cubic perovskite KNiF3: theory against experiment

Density. In the lab it is 3.99 g/cm³ (perovskite), 3.986 g/cm³ (cubic perovskite, 298 K, X-ray density) and 3.978 g/cm³ (perovskite, 298 K, X-ray density, X-ray powder diffraction). Calculations give 3.845 g/cm³ with GGA-PBE.

Debye temperature. In the lab it is 478 K (perovskite, 298 K, from elastic constants, Hill average of measured single-crystal constants, ultrasonic pulse) and 479 K (295 K, from elastic constants, VRH average of room-temperature elastic constants of Rousseau et al.). Calculations give 442.1 K with GGA-PBE and 411.9 K with SevenNet-0 (machine-learned potential).

Poisson's ratio. Measurements give 0.273 (cubic perovskite, 298 K, Hill average of measured single-crystal elastic constants, ultrasonic pulse). Calculations give 0.295 with SevenNet-0 (machine-learned potential) and 0.282 with GGA-PBE.